Computed values

Within DFT-r2SCAN, LaTiPd$_{2}$ in P4/mmm, #123 (on the lattice of LaScPd2) is found to have an average nearest-neighbor distance of 2.893 angstrom and an average Ti-site bond length (8 nearest neighbors) of 2.763 angstrom. InGa$_{3}$Te$_{2}$Se$_{2}$ in R3m, #160 (-1% biaxial strain in the (0001) plane) was studied in r²SCAN+D3(BJ), where its strain along the (0001) plane normal equals 0.655 %. Within DFT-PBEsol, Rb$_{2}$NaRhBr$_{6}$ in P$\bar{3}$m1, #164 is found to have a formation energy of -1.3 eV atom⁻¹. Within DFT-r2SCAN, Ir$_{2}$PdAl$_{3}$ in P4/mmm, #123 is found to have a formation energy of -1.0 eV atom⁻¹. Within LDA (VWN), VNbC2 in Pmm2 is found to have a N(E) within ~0.2 eV of E$_{F}$ of 0.988 states/eV per atom and a mean Fermi velocity ⟨v$_{F}$⟩ of 2.557 10⁵ m/s. Within DFT-PBEsol, Sr$_{2}$MnCdO$_{2}$Se$_{2}$ in Cm, #8 is found to have a formation energy of -1.7 eV atom⁻¹. Within DFT-PBEsol, GdTeSe$_{2}$O in P4/nmm, #129 is found to have an atomic volume of 22 Å³ per atom. Within DFT-PBEsol, ZnInAlSe$_{4}$ in I$\bar{4}$, #82 is found to have a bulk modulus B of 37 GPa. Ag4TeS7 in P1 (+1.2% biaxial strain in the (001) plane) was studied in DD-RSH-CAM, where its calculated energy gap equals 2.6 eV. Within SCAN, Ca$_{2}$PtP in Amm2, #38 is found to have an atomic volume of 23 Å³ per atom. Within DFT-r2SCAN, ScNiZn4 in P-6m2 (on the lattice of YNiZn4) is found to have an intrinsic resistivity at 300 K of 49 μΩ·cm. Within DFT-r2SCAN, GeO2 in Ima2 is found to have an atomic volume of 19 Å³ per atom. Experiment gives GeO2 (P42/mnm) a volume of 9.26 Å³/atom (diffraction). Pb$_{4}$Cd$_{2}$SeS$_{3}$Te$_{2}$ in Cm, #8 was studied in AM05 (remark: doubtful: it includes the strain energy of another functional's geometry), where its ΔE$_{mix}$ vs. P3m1 Pb$_{2}$CdSe$_{2}$Te and P3m1 Pb$_{2}$CdS$_{2}$Te equals 4.548 meV atom⁻¹. Within DFT-HSE06, Cu$_{2}$NiSiO$_{4}$ in P2/m, #10 (+1.6% uniaxial strain along [001]) (remark: without LO-TO splitting) is found to have a highest phonon wavenumber at q = 0 (without LO–TO splitting) of 786 1/cm. InSe (indium(II) selenide) in C2/m, #12 (-0.75% biaxial strain in the (100) plane) was studied in r²SCAN+rVV10 (remark: doubtful: it relaxed to a cell whose proportions differ from the given one's by over 8%), where its strain energy per atom equals 0.547 meV atom⁻¹ and its mean in-plane stress σ$_{∥}$ (positive = tensile) equals -0.456 GPa. Within SCAN, CuAu-ordered AISe in P$\bar{4}$m2, #115 (remark: doubtful: the gap is so narrow that the bands may be crossed or inverted) is found to have a calculated energy gap of 0.1 eV. Measurements on AgInSe2 (chalcopyrite, I-42d) find a band gap of 1.24 eV (direct).